## ZnSiO3 (Ibam), -1% uniaxial strain along [001]
PET-OMat-S (machine-learned potential) results
mean atomic volume: 14 Å³ per atom
measured: unstrained ZnSiO3 (C2/c): volume = 11.05 Å³/atom (diffraction)

## FeSe2 (C2/m)
PBEsol+DMFT results
largest persistent d-electron local moment in the paramagnet: 0.166 Bohr magnetons
largest instantaneous d-electron local moment: 1.553 Bohr magnetons

## TaNb2MoC4 (Cm)
GGA-PBEsol results
mean atomic volume: 11 Å³ per atom

## SiF4 (C2/c), +2% biaxial strain in the (001) plane, other dimensions held
rVV10 results
energy relative to the unstrained structure: 0.829 meV/atom
mean in-plane stress σ∥ (positive = tensile): 0.435 GPa

## CaO (P63mc)
r²SCAN results
ρ_calc: 2.611 g/cm³
mean nearest-neighbour distance: 2.257 Å
unit cell dimension a: 3.747 Å
lattice parameter c: 11.73 Å
average distance from the Ca site to its 4 nearest neighbors: 2.264 Å
measured: CaO (lime, cubic, Fm-3m): density = 3.32 g/cm³

## CoNi2Hg (P4/mmm)
GGA-PBEsol results
polycrystalline P-wave velocity: 4.467 km/s
polycrystalline transverse sound velocity: 2.082 km/s
θD from the mean sound velocity: 298.5 K

## C6H16ClN (P31c), under 0.5 GPa
HSE06+D3(BJ) results
calculated VBM–CBM gap: 7.3 eV

## C8H6F3NO (P-1), under 3 GPa
r²SCAN+D3(BJ) results
unit cell dimension a: 4.780 Å
b-axis length: 6.773 Å
lattice parameter c: 10.45 Å
ρ_calc: 1.986 g/cm³
mean nearest-neighbour distance: 1.176 Å
minimum distance from F to its nearest neighbors: 1.343 Å

## Au2HgSiS3Se (Cm)
r²SCAN results
calculated Eg^dir: 0.684 eV

## HfWO5 (Pm)
WC results
remark: doubtful: it includes the strain energy of another functional's geometry
heat of formation: -2.7 eV per atom

## Pt5Sn2 (P4/mmm), +2% uniaxial strain along [110], other dimensions held
r²SCAN results
mean nearest-neighbour distance: 2.757 Å
minimum distance from Sn to its nearest neighbors: 2.723 Å
maximum first-shell Sn–neighbour separation r_max: 2.899 Å

## LaBi2O4Cl (P4/mmm)
PBEsol+D3(BJ)-ATM results
mean atomic volume: 17 Å³ per atom